Formula, Space group, Case, Theory, Result, lab value
Cs4LiInSn3, P1, -, r2SCAN, density 3.61 g/cm³; energy above competing phases 60 meV/atom; cohesive energy 2.14 eV/atom, -
Cu2PtSi, Cmcm, -, r2SCAN, density 11.48 g/cm³; energy above competing phases 90 meV/atom; cohesive energy 4.79 eV/atom; states at Fermi level 0.35 per eV per atom, -
ZnNbF6, P-1, -, r2SCAN, formation energy -3.0 eV/atom, -
YMnGe, P4/nmm, -, r2SCAN, volume 20 Å³/atom, YMnGe (Pnma): volume 19.69 Å³/atom (diffraction)
La2Si2Sb, R-3m, -, r2SCAN, formation energy -1.0 eV/atom, -
SnVF4, P21/c, -, r2SCAN+U+rVV10, formation energy -2.7 eV/atom, -
Ta2Ru, I4/mmm, spin polarisation off, r2SCAN, volume 16 Å³/atom, -
ScAuSn4, R3m, -, PBEsol, density 6.96 g/cm³; energy above competing phases 81 meV/atom; states at Fermi level 0.27 per eV per atom, -